[r²SCAN] Li6S2Se in I4/mmm, #139, +1.5% (001) biaxial strain: static relative permittivity = 7.7
[vdW-DF-cx] LaPdBi2 in P4/nmm: density of states within about 0.2 eV of the Fermi energy = 0.657 states/eV per atom
[TPSS] In5Ni in P4/mmm, #123: density of states within about 0.2 eV of the Fermi energy = 0.542 states/eV per atom
[AK13] MgCdO2 in I-42d, #122: mean electronic dielectric constant ε_∞ = 3.360, long-wavelength refractive index n_∞ averaged over polarisation directions = 1.833
[TASK] AuBiOSe in P4/nmm, #129: calculated minimum direct band gap = 1.045 eV
[PET-OMat-S (machine-learned potential)] TaWNb2P4 in Fmm2: E_form = -0.83 eV per atom
[PBEsol] NaK2AlF6 in Fm-3m, #225: atomic volume = 13.4 Å^3/atom; vs expt.: volume = 13.36 Å³/atom (diffraction)
[TASK] YAgSe2 in P-421m, #113: conduction-band effective mass = 0.40 mₑ
[PBEsol] Sc2HfTe4 in Cmmm, #65 (remark: without LO-TO splitting): highest Γ-point phonon frequency = 241 cm^-1
[PBEsol] NaCd2GaSe4 in I-4, #82: E_form = -0.66 eV per atom
[r²SCAN] TiFeCoGa in F-43m, #216 (remark: without LO-TO splitting): highest Γ-point phonon frequency = 292 cm^-1
[GFN1-xTB (tight binding)] Cu2HgCl2Br2 in C2, #5: lowest optical phonon frequency at Γ (imaginary shown as negative) = 47.22 cm^-1
[r²SCAN] Mn3Fe5 in R32, #155: lowest optical phonon frequency at Γ (imaginary shown as negative) = 78.03 cm^-1
[r²SCAN] Nb2GaB in Cm: density of states within about 0.4 eV of the Fermi energy = 0.350 states/eV per atom, highest Γ-point phonon frequency of the simulation cell = 682.9 cm^-1
[HSE06] MgZn2O3 in I4/mmm, #139, P = 6 GPa: calculated minimum direct band gap = 4.712 eV; vs expt.: MgZn2O3 (alloy, P63mc): band gap = 3.99 eV (film, optical transmission)
[PBEsol] CaNi2AgZn2 in P-3m1: lowest optical phonon frequency at Γ (imaginary shown as negative) = 87.73 cm^-1